Simulation summary

Within PET-MAD-S 1.6 (machine-learned potential), HfNbN2 (Cm) (remark: without LO-TO splitting) is found to have a maximum zone-center phonon frequency (no LO-TO splitting) of 558 cm^-1.
Within AM05, Mg2SeTe (R3m) (remark: without LO-TO splitting) is found to have a maximum zone-center phonon frequency (no LO-TO splitting) of 295 cm^-1.
HgCdSTe (P3m1) was studied in Stillinger-Weber (force field) (remark: without LO-TO splitting), where its maximum zone-center phonon frequency (no LO-TO splitting) equals 347 cm^-1.
WC-type niobium(III) nitride was studied in PBE (remark: without LO-TO splitting), where its maximum zone-center phonon frequency (no LO-TO splitting) equals 516 cm^-1.
Within PBE, PbTiO3 (R32) (remark: without LO-TO splitting) is found to have a maximum zone-center phonon frequency (no LO-TO splitting) of 682 cm^-1. In experiments on PbTiO3 (tetragonal perovskite, P4mm), the highest zone-centre phonon is 626.8 cm⁻¹ (ceramic, 300 K, unpolarised Raman).
Within PET-MAD-S 1.6+D3(BJ) (machine-learned potential), Sc4InN5 (I4/mmm) (remark: without LO-TO splitting) is found to have a maximum zone-center phonon frequency (no LO-TO splitting) of 643 cm^-1.
Within PET-OMat-S (machine-learned potential), InWO3 (Pm-3m) (+1.5% uniaxial strain parallel to [001]) (remark: without LO-TO splitting) is found to have a maximum zone-center phonon frequency (no LO-TO splitting) of 505 cm^-1.
Within PBE, AlB3N4 (R3m) (external pressure of 3 GPa) (remark: without LO-TO splitting) is found to have a maximum zone-center phonon frequency (no LO-TO splitting) of 1213 cm^-1.
Within PBEsol, ZrO2 (zirconium(IV) oxide) (P42/nmc) (-3% uniaxial strain parallel to [001]) (remark: without LO-TO splitting) is found to have a maximum zone-center phonon frequency (no LO-TO splitting) of 679 cm^-1. When unstrained ZrO2 (tetragonal, P42/nmc) is measured, the highest zone-centre phonon is 648 cm⁻¹ (powder, Raman spectroscopy).
Within PET-OMat-S+D3(BJ) (machine-learned potential), BeZnSe2 (P3m1) (remark: without LO-TO splitting) is found to have a maximum zone-center phonon frequency (no LO-TO splitting) of 518 cm^-1.
Within EAM (force field), AgCu2Al (P3m1) (remark: without LO-TO splitting) is found to have a maximum zone-center phonon frequency (no LO-TO splitting) of 254 cm^-1.
Within PET-OMat-S (machine-learned potential), MgNiO2 (C2/m) (remark: without LO-TO splitting) is found to have a maximum zone-center phonon frequency (no LO-TO splitting) of 574 cm^-1.